{"formula": "beta-lithium antimonide", "case": "on the lattice of Li3Bi", "xc": "PET-OMat-S (machine-learned potential)", "lowest zone-centre optic mode frequency (negative when imaginary) [cm-1]": 126.9}
{"formula": "α-gallium oxide", "xc": "WC", "remark": "doubtful: the pseudopotential, basis or grid may have caused an error", "E_f [eV per atom]": -1.94, "measured": "Ga2O3 (C2/m): formation enthalpy = -255.8 kcal/mol (298 K, combustion)"}
{"formula": "Al4TeSeS2", "sg": "P3m1", "case": "on the lattice of Ga4TeSeS2", "xc": "PBE+D3(BJ)", "calculated band gap Eg [eV]": 0.69}
{"formula": "HoMn6S8", "sg": "P1", "xc": "GGA-PBE", "a-axis length [Å]": 6.193, "b lattice parameter [Å]": 6.197, "c-axis lattice parameter [Å]": 6.221}
{"formula": "tetradymite-type Sb2SeTe2", "sg": "R-3m", "xc": "PBE+D3(BJ)", "volume [Å³ per atom]": 29.7, "measured": "volume = 30.32 Å³/atom (302 K, diffraction)"}
{"formula": "zinc-blende mercury selenide", "sg": "F-43m", "case": "+1.5% biaxial strain in the (001) plane", "xc": "MACE-MPA-0 (machine-learned potential)", "remark": "without LO-TO splitting", "highest phonon wavenumber at q = 0 (without LO–TO splitting) [cm-1]": 104, "measured": "unstrained HgSe (F-43m): highest zone-centre phonon = 133 cm⁻¹ (90 K, Raman scattering)"}
{"formula": "In3Al2GaSe6", "case": "sheet, +2.25% biaxial strain in its plane", "xc": "GGA-PBEsol", "remark": "doubtful", "EA [eV]": 4.60}
{"formula": "In2GaAs3", "sg": "Imm2", "xc": "HSEsol", "calculated band gap Eg [eV]": 0.51}
{"formula": "Si3GeSn2", "sg": "Imm2", "case": "+1.5% biaxial strain in the (001) plane", "xc": "PW91", "calculated lowest direct bandgap [eV]": 0.240}
{"formula": "Ba2PCl", "sg": "R-3m", "case": "+4.5% uniaxial strain along [1-100], other dimensions held", "xc": "GLLB-SC", "calculated lowest direct bandgap [eV]": 2.599}
{"formula": "Pb3STe2", "sg": "I4/mmm", "xc": "r²SCAN", "E_f [eV per atom]": -0.52}
{"formula": "Ga4TeSeS2", "sg": "Ama2", "xc": "r²SCAN", "directional harmonic mean hole mass ⟨1/mh*⟩⁻¹ [m₀]": 0.508, "E − E(Fmm2 ordering) [meV/atom]": -0.264}